Q: What does PET-OMat-S (machine-learned potential) give for L12 PtCu<sub>3</sub>?
A: The mean atomic volume is 12.8 Å3/atom.

Q: What does DFT-PBEsol give for Zr2AlN [P63/mmc]?
A: The density is 5.770 g/cm^3, the mean NN distance is 2.428 Å, the cell length a is 3.223 Å, the unit cell dimension c is 14.30 Å and the average of the 3 shortest interatomic distances from the Zr site is 2.248 Å.

Q: What does DFT-PBEsol give for Pd [Fm-3m]?
A: The bulk modulus B<sub>0</sub> is 205 GPa.
Experimentally, Pd (Fm-3m) has a bulk modulus of 193.06 GPa (cubic, 298 K).

Q: What does SevenNet-0 (machine-learned potential) give for B2 PdCu [Pm-3m] (-2.4% biaxial strain in the (001) plane)?
A: The mean atomic volume is 13.8 Å3/atom.
Measurements on unstrained PdCu (Pm-3m) find a volume of 13.34 Å³/atom (diffraction).

Q: What does PET-OMAD-S (machine-learned potential) give for cubic NbO [Pm-3m] (at 1.5 GPa) (remark: without LO-TO splitting)?
A: The highest-frequency Γ mode without LO–TO splitting is 489 cm-1.

Q: What does DFT-r2SCAN give for wurtzite BeS [P63mc]?
A: The electron band mass is 0.41 m₀.

Q: What does DFT-PBEsol give for CuAu-type InGaP<sub>2</sub>?
A: The mean atomic volume is 22.6 Å3/atom.

Task: estimate the DFT-r2SCAN result for ZB InP (+2% biaxial strain in the (111) plane).
Answer: electron band mass 0.06 m₀
Experiment gives unstrained InP (F-43m) an electron mass of 0.077 m_e (at Γ).

Q: What does DFT-r2SCAN give for tetragonal IrO<sub>2</sub> [P4<sub>2</sub>/mnm] (at 3 GPa)?
A: The mean atomic volume is 10.5 Å3/atom.
When IrO2 (P42/mnm) at ambient pressure is measured, the volume is 10.68 Å³/atom (diffraction).

Task: estimate the DFT-PBEsol result for zinc-blende InSb [F-43m].
Answer: Vickers hardness (empirical model) 3.122 GPa, isotropic aggregate V<sub>P</sub> 3.520 km s⁻¹, aggregate shear-wave velocity V<sub>S</sub> 1.910 km s⁻¹ and Debye temperature derived from elastic moduli 194.6 K
Measurements on InSb (F-43m) find a Knoop hardness of 223 kgf/mm² (zincblende, 300 K), a longitudinal speed of sound of 3.66 km/s (298 K), a transverse speed of sound of 1.91 km/s (293 K) and a Debye temperature of 200 K (zincblende, 0 K).

Q: What does DFT-PBEsol give for tetragonal Sc<sub>2</sub>NiPdSb<sub>2</sub> [P-4m2]?
A: The G<sub>VRH</sub> is 59.85 GPa, the modulus of elasticity (Hill average) is 152.6 GPa, the max. Γ phonon freq. (computed cell) is 256.2 cm-1, the E<sub>mix</sub> (ref. ScNiSb and ScPdSb, both F-43m) is 9.358 meV per atom, the Poisson's ratio (Hill) is 0.275 and the isotropic aggregate V<sub>P</sub> is 5.230 km s⁻¹.

Task: estimate the DFT-PBEsol result for trigonal WMoCAl [P3m1] (on the lattice of WMoCSi).
Answer: basal-plane ρλ 9.679 10⁻¹⁶ Ω m² and ρλ along the c-axis 20.35 10⁻¹⁶ Ω m²

Q: What does rigid-ion Morse (force field) give for B1 CaO (+2.4% biaxial strain in the (001) plane)?
A: The mean atomic volume is 14.2 Å3/atom.
When unstrained CaO (Fm-3m) is measured, the volume is 13.94 Å³/atom (298 K, diffraction).

Q: What does DFT-PBEsol give for tetragonal Al<sub>3</sub>PSb<sub>2</sub> [I-4m2]?
A: The electron band mass is 0.18 m₀.

Task: estimate the RPBE result for Ti<sub>2</sub>CGe MAX phase (+0.75% uniaxial strain along [0001]).
Answer: mean atomic volume 13.8 Å3/atom

Q: What does PET-MAD-S 1.6 (machine-learned potential) give for MoTiC2 [R-3m]?
A: The mean atomic volume is 10.2 Å3/atom.